TiZr2TaSe8 [C2/m] | RPBE (remark: doubtful: it includes the strain energy of another functional's geometry) | formation energy: -1.02 eV/atom
Sr2HfSnO6 [P4/mmm] | PBE | density: 6.725 g/cm³ | mean distance to the nearest neighbour: 2.226 Å | lattice constant a: 4.135 Å | lattice constant c: 8.211 Å | mean distance from the Sn site to its 6 nearest neighbours: 2.060 Å
TcN (technetium mononitride) [P6_3/mmc] | vdW-DF2 | density of states within about 0.2 eV of the Fermi level: 0.798 states/eV per atom | mean Fermi velocity: 4.577 10⁵ m/s
Ga4PbSi [R3m] | PET-OMat-S (machine-learned potential) | volume: 22.4 Å³/atom
ScBP2 [Cm] | PBE | formation energy: -0.57 eV/atom
RhCuAl4 [I422] | AM05 | density of states within about 0.2 eV of the Fermi level: 0.371 states/eV per atom
BaZnF4 (barium zinc fluoride) [Cmc2_1], +1% uniaxial strain along [100] | CHGNet 0.3.0 (machine-learned potential) | volume: 15.8 Å³/atom; vs experiment: unstrained BaZnF4 (Cmc21): volume = 14.79 Å³/atom (50 K, diffraction)
SrS2 (strontium disulfide) [I4/mcm] | WC | bulk modulus: 56 GPa
PtCuAl4 [Cmmm], at 6 GPa | r2SCAN | density of states within about 0.2 eV of the Fermi level: 0.306 states/eV per atom
L12 Fe3Ni [Pm-3m], +1% uniaxial strain along [001] | PBE | net magnetic moment: 1.80 μB/atom
ZrHfSiO6 [P2] | PBEsol (remark: doubtful) | hole mass (harmonic mean over directions): 2.509 m_e
Zr3Ag3Sn2 [P4mm] | LDA | lattice constant a: 4.425 Å | lattice constant c: 7.889 Å | density: 8.973 g/cm³ | mean distance to the nearest neighbour: 2.887 Å
BaSrRuO4 [I4mm], +1% biaxial strain in the (001) plane | PET-MAD-S 1.6 (machine-learned potential) | volume: 14.5 Å³/atom
roquesite (copper indium sulfide), +1% biaxial strain in the (001) plane | PET-MAD-S 1.6 (machine-learned potential) | volume: 21.3 Å³/atom; vs experiment: unstrained CuInS2 (I-42d): volume = 21.22 Å³/atom (diffraction)
LaScAl2N4 [R-3m] | PBEsol | formation energy: -1.29 eV/atom
Ge9Si5 [R3m], +1.6% biaxial strain in the (0001) plane | PBEsol | strain normal to the (0001) plane: -0.599 %
antifluorite rubidium sulfide | PBE+D3(BJ) | static dielectric constant: 6.1
MgZnO2 [P3m1] | r2SCAN | formation energy: -2.25 eV/atom
CoAg [R-3m] | EAM (force field) | volume: 14.3 Å³/atom
MgZnSe2 [P-4m2], +1% biaxial strain in the (100) plane | LAK | hole mass (harmonic mean over directions): 0.451 m_e | energy relative to the unstrained cell: 1.783 meV/atom | mean in-plane stress, positive in tension: 1.111 GPa
MoW3Te8 [Pm], -3.6% uniaxial strain along [100] | optB88-vdW (remark: doubtful: the cells may differ in a second way, such as a distortion that only some of them made, so their differences needn't come from the stated change) | density of states within about 0.4 eV of the Fermi level: 0.265 states/eV per atom
NbZrO4 [P-4m2], -1.5% biaxial strain in the (110) plane | MACE-MPA-0 (machine-learned potential) | volume: 11.1 Å³/atom
Ge2SiN4 [I-42d], -1.2% biaxial strain in the (001) plane | HSE06@PBE | theoretical smallest direct gap: 4.210 eV
orthorhombic GeS [Pnma], -1.2% biaxial strain in the (100) plane | revPBE | hole mass (harmonic mean over directions): 0.472 m_e; vs experiment: unstrained GeS (orthorhombic layered, Pnma): hole mass = 2.44 m_e (along c, 77 K, ARPES)